Calculated properties

Crystal, Space group, Theory, Remark, Computed energy band gap [eV], observed
AlBr2O4(ClO2), "P1, triclinic", GW (G0W0@r2SCAN), -, 5.63, -
cesium barium niobium oxide CsBa2Nb3O10, "P4/mmm, tetragonal", r²SCAN, -, 1.89, "optical gap = 3.25 eV (with about 10% of Ba₃Nb₅O₁₅ in the sample, at an unstated temperature, by diffuse reflectance, on a powder)"
SrHBr, P4/nmm, DD-r2SCANH with spin-orbit coupling, -, 5.94, -
CaB3C2N, C2, HSE, -, 1.02, -
SrNiP2, Cmcm, HSE, -, 0.00, -
magnesium beryllium bromide MgBeBr4, "C2/m, monoclinic", HSE, -, 5.43, -
SrGa2Sb2O7, "R32, rhombohedral", HSE, -, 4.33, -
BaUO2Br6, "P21, monoclinic", HSE, -, 2.93, -
thortveitite-type indium disilicate, -, HSE, -, 4.77, -
magnesium silver antimonide Mg5Ag3Sb, "P63/mcm, hexagonal", r²SCAN, -, 0.00, -
magnesium beryllium fluoride MgBe2F6, "C2, monoclinic", r²SCAN, -, 8.32, -
Li5NdB16O28, "P1, triclinic", r²SCAN, 4f levels left out, 5.43, -